r²SCAN+U+rVV10 run on MgCr2F12 in P-1, no. 2 (remark: the magnetic order is undecided) finished: largest atomic magnetic moment = 0.84 Bohr magnetons, saturation magnetic polarisation Js = 0.13 T, lowest energy among non-FM spin configurations, referenced to FM = 0.0 meV per magnetic atom
r2SCAN meta-GGA run on brownmillerite Ca2MnAlO5 (remark: the magnetic order is undecided) finished: largest atomic magnetic moment = 3.28 Bohr magnetons, saturation magnetic polarisation Js = 0.43 T, abs((N_↑ − N_↓)/(N_↑ + N_↓)) at EF = 100 %, lowest energy among non-FM spin configurations, referenced to FM = 2 meV per magnetic atom
r2SCAN meta-GGA run on Sc9Ga3O2 in P-3m1, no. 164 finished: largest atomic magnetic moment = 0.26 Bohr magnetons, saturation magnetic polarisation Js = 0.17 T, abs((N_↑ − N_↓)/(N_↑ + N_↓)) at EF = 14 %, lowest energy among non-FM spin configurations, referenced to FM = 4 meV per magnetic atom
r2SCAN meta-GGA run on Hf3Co8Ga in R-3m (remark: the magnetic order is undecided) finished: largest atomic magnetic moment = 1.64 Bohr magnetons, saturation magnetic polarisation Js = 0.00 T, abs((N_↑ − N_↓)/(N_↑ + N_↓)) at EF = 0.00 %, lowest energy among non-FM spin configurations, referenced to FM = -2 meV per magnetic atom
r²SCAN+U run on La24ScTi7O48 in Cm, no. 8 (remark: the magnetic order is undecided) finished: largest atomic magnetic moment = 0.62 Bohr magnetons, saturation magnetic polarisation Js = 0.06 T, lowest energy among non-FM spin configurations, referenced to FM = 0.0 meV per magnetic atom
r2SCAN meta-GGA run on ZrTi2Ge in P42/n, no. 86 finished: largest atomic magnetic moment = 0.79 Bohr magnetons, saturation magnetic polarisation Js = 0.00 T, abs((N_↑ − N_↓)/(N_↑ + N_↓)) at EF = 0.00 %, lowest energy among non-FM spin configurations, referenced to FM = -45 meV per magnetic atom
r2SCAN meta-GGA run on Ti4In2C in Pnnm, no. 58 finished: largest atomic magnetic moment = 0.45 Bohr magnetons, saturation magnetic polarisation Js = 0.00 T, abs((N_↑ − N_↓)/(N_↑ + N_↓)) at EF = 0.00 %, lowest energy among non-FM spin configurations, referenced to FM = -10 meV per magnetic atom
r²SCAN+rVV10 run on Ag16RhSn7Te8S16 in P1 finished: largest atomic magnetic moment = 0.28 Bohr magnetons, saturation magnetic polarisation Js = 0.00 T, lowest energy among non-FM spin configurations, referenced to FM = -10 meV per magnetic atom
r2SCAN meta-GGA run on PaNi4Pt in F-43m, no. 216 finished: largest atomic magnetic moment = 0.31 Bohr magnetons, saturation magnetic polarisation Js = 0.12 T, abs((N_↑ − N_↓)/(N_↑ + N_↓)) at EF = 58 %
r²SCAN+U run on FeTiO3 in Cc, no. 9 finished: largest atomic magnetic moment = 3.40 Bohr magnetons, saturation magnetic polarisation Js = 0.00 T, lowest energy among non-FM spin configurations, referenced to FM = -23 meV per magnetic atom [lab value: FeTiO3 (R-3): ordered moment 4 μB (for Fe, approximate, neutron diffraction)]
r2SCAN meta-GGA run on Gd2RuCd in P4/mmm finished: largest atomic magnetic moment = 7.16 Bohr magnetons, saturation magnetic polarisation Js = 1.80 T, abs((N_↑ − N_↓)/(N_↑ + N_↓)) at EF = 9 %
r2SCAN meta-GGA run on triple perovskite Ba3CoNb2O9 finished: largest atomic magnetic moment = 2.60 Bohr magnetons, saturation magnetic polarisation Js = 0.00 T, lowest energy among non-FM spin configurations, referenced to FM = -1 meV per magnetic atom [lab value: ordered moment 1.02 μB (for Co, 0.244 K, neutron powder diffraction), saturation moment per atom 0.14 μB (powder, in a saturating field, 0.64 K, high-field VSM)]